First-principles data

HSE06 gives Ta_La^{0} (site 2 of 2) in KLa2TaO6 in R3, rhombohedral (30-atom supercell) (remark: doubtful: the moment doesn't fit the electron count, so bands are partly filled on this k-mesh) a computed widest gap in the density of states around E_F of 3.396 eV, a computed energy gap between occupied and unoccupied states of 0.000 eV, a total spin moment per cell of 1 μ_B and a maximum site-projected spin moment of 0.591 μ_B.
DD-PBE0 predicts that Sb_P in wurtzite indium(III) phosphide in P63mc, hexagonal (dopant: Sb, 5.56%) has a computed widest gap in the density of states around E_F of 1.051 eV and a computed energy gap between occupied and unoccupied states of 1.051 eV. In experiments on InP (P63mc), the band gap is 1.42 eV (nanostructure, 300 K, photoluminescence).